V₆FeNi (Pm3̄, cubic); AM05; volume: 12 Å³ per atom
ordered Si₀.₇₅Ge₀.₂₅O₂ (P2, monoclinic); SevenNet-0+D3(BJ) (machine-learned potential); volume: 8 Å³ per atom
In3GaTeSe3 (P3m1); PBE+D3(BJ); volume: 29 Å³ per atom
TiCu (P6̄m2, hexagonal); DFT (PBEsol); volume: 14 Å³ per atom; vs lab value: TiCu (P4/mmm): volume 14.08 Å³/atom (diffraction)
hexagonal cadmium monosulfide; DFT-LDA; volume: 24 Å³ per atom; vs lab value: volume 25.12 Å³/atom (diffraction)
MoIr (P-6m2); MACE-MPA-0 (machine-learned potential); volume: 15 Å³ per atom; vs lab value: MoIr (Pmma): volume 14.64 Å³/atom (diffraction)
InGa₂AlSb₂As₂ (Cm, monoclinic); DFT-LDA; volume: 26 Å³ per atom
Li₂BiNbO₆ (R3, rhombohedral); DFT (PBE); volume: 12 Å³ per atom
Sc₃TaO₇ (C222₁, orthorhombic); DFT (PBEsol); volume: 12 Å³ per atom
ε-Au₃In; DFT (PBEsol); volume: 18 Å³ per atom; vs lab value: volume 17.98 Å³/atom (diffraction)
Na₃AgC₂O₆ (P6̄m2, hexagonal); DFT (PBE); volume: 13 Å³ per atom
LaPrZn6Si4 (P6/mmm); DFT (PBEsol); volume: 17 Å³ per atom
Pd4Se (P-421c); PET-OMat-S (machine-learned potential); volume: 16 Å³ per atom
Ru₂Pt (Immm, orthorhombic); MACE-MPA-0 (machine-learned potential); volume: 14 Å³ per atom
Sc2OSeTe (R3m); PET-OMAD-S (machine-learned potential); volume: 19 Å³ per atom
ordered CdS₀.₈Te₀.₂ (I4̄m2, tetragonal); r2SCAN meta-GGA; volume: 27 Å³ per atom
TiGeSi (Fdd2, orthorhombic); MACE-MPA-0 (machine-learned potential); volume: 15 Å³ per atom
o-zirconium ruthenium phosphide; SevenNet-0 (machine-learned potential); volume: 15 Å³ per atom
KScSTe (R3m); PET-OMat-S (machine-learned potential); volume: 28 Å³ per atom
In₂TeS₂ (Imm2, orthorhombic); DFT-LDA; volume: 27 Å³ per atom
LaLuTaNbO8 (P2); DFT (PBEsol); volume: 13 Å³ per atom
tetragonal scheelite BiVO4 (I41/a); PBE+U; volume: 13 Å³ per atom; vs lab value: BiVO4 (Pbcn): volume 13.51 Å³/atom (diffraction)
HfZrV₄H₈ (I4̄, tetragonal); DFT (PBE); volume: 8 Å³ per atom
Ge₃Sn₂SiN₈ (Pm, monoclinic); MACE-MPA-0 (machine-learned potential); volume: 14 Å³ per atom